{"compound": "1T-PtSe2", "space_group": "P-3m1", "system": "-3% biaxial strain in the (0001) plane", "method": "PBE+D3(BJ)", "out-of-plane strain ε⊥ for the (0001) orientation [%]": 4.685}
{"compound": "PtIrGeSi", "space_group": "Pm", "method": "GGA-PBE", "DOS near EF (about ±0.2 eV) [states/eV per atom]": 0.153}
{"compound": "BaFe2GeO6", "space_group": "Cc, monoclinic", "method": "r²SCAN", "highest spin moment of any atom [μ_B]": 4.060}
{"compound": "ZrSSe", "space_group": "P3m1", "system": "on the lattice of SnSSe", "method": "PBE+D3(BJ)", "B0 [GPa]": 31}
{"compound": "Fe3Co2Ni", "space_group": "P4/mmm, tetragonal", "method": "r²SCAN", "magnetic moment per atom [μB per atom]": 2.2}
{"compound": "HfTi2NbSi4", "space_group": "Pmmm, orthorhombic", "method": "PET-OMAD-S (machine-learned potential)", "formation enthalpy [eV atom⁻¹]": -0.5}
{"compound": "TlBr", "space_group": "Pm-3m, cubic", "system": "in the TlCl lattice", "method": "GGA-PBE", "directionally averaged hole effective mass (harmonic mean) [m_0]": 0.311, "experimental value": "unstrained TlBr (cubic, Pm-3m): hole mass = 0.7 m_e (polaron)"}
{"compound": "GaN", "space_group": "P63/mmc", "method": "PW91", "V/N [Å3/atom]": 10, "experimental value": "GaN (P63mc): volume = 11.52 Å³/atom (diffraction)"}
{"compound": "Sr6Cr5PtO18", "space_group": "P3m1", "method": "PBE+U", "V/N [Å3/atom]": 12}
{"compound": "KLiO8I2", "space_group": "R-3m", "system": "at 7.5 GPa", "method": "HSE06@PBE", "theoretical lowest direct band-gap energy E_dir [eV]": 3.827}
{"compound": "Zr3HfO8", "space_group": "P-4m2, tetragonal", "system": "+1.5% biaxial strain parallel to (001)", "method": "GGA-PBEsol", "theoretical energy band gap [eV]": 3.8}
{"compound": "SnGeSi2O8", "space_group": "Cmm2", "method": "GGA-PBEsol", "remark": "without LO-TO splitting", "ω_max(Γ) [cm^-1]": 865}
{"compound": "ScVBr6", "space_group": "P-31m", "system": "-2% uniaxial strain along [1-100]", "method": "rVV10", "average Poisson strain [%]": 0.397}
{"compound": "HgMgSeTe", "space_group": "R3m, rhombohedral", "method": "PET-MAD-S 1.6 (machine-learned potential)", "B0 [GPa]": 42}
{"compound": "TiNiZn2", "space_group": "P4/mmm, tetragonal", "method": "GGA-PBE", "DOS near EF (about ±0.2 eV) [states/eV per atom]": 0.861, "mean Fermi speed [10⁵ m/s]": 3.343}
{"compound": "Li2OsFeN6", "space_group": "R-3", "system": "at 16 GPa", "method": "optB86b-vdW", "DOS near EF (about ±0.2 eV) [states/eV per atom]": 0.582, "highest spin moment of any atom [μ_B]": 0.000}